compound, space group, case, method, remark, result, observed
ordered Ta0.5Nb1.5NiSi2, "Cm, No. 8", -, GAM, doubtful: it includes the strain energy of another functional's geometry, energy of formation -1.1 eV per atom, -
Cs4TaSb3N8, "P-4, No. 81", -, r2SCAN meta-GGA, -, hole mass (harmonic mean over directions) 1.197 m_e, -
TiPtNiHg, "I-4m2, No. 119", -, r2SCAN meta-GGA, -, calculated band gap 0.0 eV, -
CuAs2O6, P-1, -1.6% uniaxial strain along [010], HSE06+D3, -, net moment 0.1 μB per atom, -
ordered NaSe0.5S0.5, "P63mc, No. 186", (10-10) in-plane biaxial strain of +0.8%, HSE06 hybrid DFT, -, volume 24 Å³ per atom, -
Ca3Cu2O4Cl2, I4/mmm, +1% biaxial strain in the (100) plane, r2SCAN meta-GGA, -, calculated band gap 0.0 eV, "unstrained Ca3Cu2O4Cl2 (I4/mmm): band gap 1.4 eV (single crystal, 77 K, scanning tunnelling spectroscopy)"
ordered In0.2Ga0.8P0.6Sb0.4, "Imm2, No. 44", -0.8% uniaxial strain parallel to [001], PBEsol0, -, calculated smallest direct gap 1.341 eV, -
Ta5Al6, "Cmmm, No. 65", -, PET-MAD-S 1.6 (machine-learned potential), -, energy of formation -0.3 eV per atom, -
VRh, "Cmmm, No. 65", -, r2SCAN meta-GGA, -, longest distance from V to its first shell of neighbours 2.794 Å, -
VPd6In, P4/mmm, -, DFT (PBEsol), -, energy of formation -0.4 eV per atom, -
NbV5, "Cmmm, No. 65", (001) in-plane biaxial strain of -1.5%, PET-OMAD-S (machine-learned potential), -, volume 14 Å³ per atom, -
A-type La2O3, -, -1% uniaxial strain parallel to [11-20], LAK, doubtful, hole mass (harmonic mean over directions) 1.747 m_e, -
BaBiCuTe3, "Cmcm, No. 63", -, HSE06 hybrid DFT, -, calculated band gap 1.5 eV, -
Mg2ZnAl, "P1, No. 1", -, MACE-MPA-0 (machine-learned potential), -, transverse speed of sound in a polycrystal 2.626 km/s; elastic Debye temperature 327.6 K, -
Ta6CoC3S6, "C2/m, No. 12", -, HSE06 hybrid DFT, -, net moment 0.1 μB per atom, -
Zr2Ti5C3N4, "R3m, No. 160", (0001) in-plane biaxial strain of -1.2%, PET-OMat-S (machine-learned potential), -, volume 10 Å³ per atom, -
MgMoSe4, "P2/c, No. 13", -, AM05, -, density of states within about 0.4 eV of the Fermi level 0.436 states/eV per atom, -
Ag8Ni, I4/mmm, +1.5% biaxial strain in the (001) plane, r2SCAN meta-GGA, -, lattice constant a 8.742 Å; lattice constant c 3.909 Å; density 10.25 g/cm³; mean distance to the nearest neighbour 2.804 Å; shortest distance from Ag to its first shell of neighbours 2.791 Å; longest distance from Ag to its first shell of neighbours 2.990 Å, -
Y2BiC2, "I4/mmm, No. 139", -, revTPSS, -, density of states within about 0.2 eV of the Fermi level 0.307 states/eV per atom, -
PtAuBi2, "P-3m1, No. 164", -, DFT-LDA, -, elastic constant C13 79.99 GPa; elastic constant C33 173.0 GPa; elastic constant C44 29.85 GPa; Poisson's ratio (Hill average) 0.395; longitudinal speed of sound in a polycrystal 3.126 km/s; transverse speed of sound in a polycrystal 1.304 km/s, -
AgCuCdSiSe4, I-4, -, WC, -, calculated smallest direct gap 0.213 eV, -
Ag2CdSiSe3Te, "Cm, No. 8", under 0.5 GPa, HSE06 hybrid DFT, -, longest distance from Te to its first shell of neighbours 2.822 Å; change in volume -1.029 %, -
SnNi4S4, "I-42m, No. 121", -, HSE06 hybrid DFT, -, volume 16 Å³ per atom, -
C12H8Br2AuN4, P-1, -, r2SCAN+D3(BJ), "doubtful: a missing or small moment may come from starting with too little spin, or none", density of states within about 0.4 eV of the Fermi level 0.104 states/eV per atom, -